Computed values

C₁₇H₂₂B₁₀ [P-1], external pressure of 0.5 GPa
functional: HSE06+D3
volume: 8.8 Å³/atom
measured: C17H22B10 (P-1) at ambient pressure: volume 9.63 Å³/atom (293 K, diffraction)

Ga₃B₂As₄Sb [Cm]
functional: evGW@r²SCAN
computed band gap: 1.31 eV

MgCd₄S₃Te₂ [R3m], under uniaxial strain of -1.5% in the [0001] direction
functional: r²SCAN
computed band gap: 0.67 eV

monoclinic benzene (C₆H₆) [P2₁/c], external pressure of 3 GPa
functional: DFT-LDA
electron effective mass: 0.94 m_e

CrCo₂Ge [P4/mmm], +1.6% (110) biaxial strain
functional: GGA-PBEsol
strain normal to the (110) plane: -1.874 %

Ba2PdCu3Ga4 [P-4m2]
functional: r²SCAN+SOC
formation energy: -0.36 eV/atom

Mo4CuGeC2 [P-6m2]
functional: HSE
volume: 12.9 Å³/atom

Sr₅Bi₂OTe [P4/mmm]
functional: r²SCAN
electron effective mass: 0.25 m_e